First-principles data

At the DFT (PBEsol) level, Li₂ZnSi [F-43m] shows a Poisson's ratio (Voigt–Reuss–Hill average) of 0.156, a longitudinal sound velocity v_l (polycrystalline) of 6.350 km s⁻¹, a polycrystalline shear wave velocity of 4.053 km s⁻¹ and a θ_D^el of 559.2 K.
At the DFT (PBEsol) level, the cubic CrN (001) surface (6.1 Å slab) (remark: not the ground state) shows a work function of 4.11 eV.
According to DFT-LDA, theta-MnN has a D(E) averaged from about 0.4 eV below to about 0.4 eV above E_F of 0.607 states/eV per atom and a highest spin moment of any atom of 2.927 μB. Experiment gives MnN (theta-MnN, tetragonally distorted NaCl type, I4/mmm) an ordered moment of 3.3 μB (for Mn, 300 K, neutron powder diffraction).
According to DFT (r2SCAN), CuGaOS [P2₁/c] has a ΔE_f of -1.08 eV per atom.
At the DFT (PBEsol) level, Fe₄Cu₂AlGa₅ [I4/mmm] shows a ΔE_f of -0.14 eV per atom.
According to DFT (PBEsol), a neutral Au-on-Pd antisite in PdAu [C2/m] (36-atom cell) (remark: doubtful: the average over energy may be far from the value at the Fermi level itself, and can even change the other way) has a D(E) averaged from about 0.4 eV below to about 0.4 eV above E_F of 0.877 states/eV per atom.
According to DFT (PBEsol), the BiSO (100) surface [I4/mmm] (5.9 Å slab) has a theoretical band gap of 0.00 eV.
According to v2-sregTM, Al₄SbTe₃ [I4/mmm] has a D(E) averaged from about 0.4 eV below to about 0.4 eV above E_F of 0.335 states/eV per atom.
According to DFT (r2SCAN), neutral Oᵢ in Ca₆PtO₈ [Fm-3m] (30-atom simulation cell) has a 589 nm reflectivity of 12.99 %, a refractive index at 589 nm of 2.127, an extinction coefficient k at 589 nm of 0.000, a refractive index at 193 nm of 1.662 and an extinction coefficient k at 193 nm of 1.432.
According to WC, the (010) surface of SrCa4S5 [C2/m] (8.1 Å film) (remark: doubtful: it includes the strain energy of another functional's geometry) has a surface energy γ of 1.01 J m⁻².
At the PET-MAD-S 1.6 (machine-learned potential) level, a neutral Se-on-Cd antisite (site 4 of 5) in Mg2Cd5Se2Te5 [Cm] (42-atom cell, from the pure elements) shows a defect formation enthalpy ΔH_f of 2.47 eV.
At the DFT (PBEsol) level, RuRh₂Pt [I-4m2] shows an elastic stiffness c13 of 221.1 GPa, an elastic stiffness c33 of 481.1 GPa, an elastic stiffness c44 of 219.6 GPa, a Poisson's ratio (Voigt–Reuss–Hill average) of 0.257, a longitudinal sound velocity v_l (polycrystalline) of 6.023 km s⁻¹ and a polycrystalline shear wave velocity of 3.446 km s⁻¹.